Simulation summary

formula; space group; case; method; effective mass of electrons [m0]; expt.
Cd5LiO3F5; R3m; -; GGA-PBEsol; 0.25; -
ZrSrO3; Pm-3m; at the lattice parameters of SrTiO3; LAK; 0.46; -
anti-CdCl2-type Cs2O; R-3m; at 6 GPa; GGA-PBEsol; 0.50; -
Ca2SiO4; P21/c; -; GGA-PBEsol; 0.47; -
GaInZn3O6; R3m; -; GGA-PBE; 0.17; GaInZn3O6 (R-3m): electron mass = 0.2 m_e (Seebeck coefficient against carrier density)
NbRb3O8; I-42m; -; GGA-PBE; 2.25; -
Mg2Cd4S3Se3; P3m1; -; GGA-PBEsol; 0.13; -
ordered Ba0.5Ca0.5TiO3; Imm2; +2% isotropic strain within the (100) plane; GGA-PBEsol; 0.91; -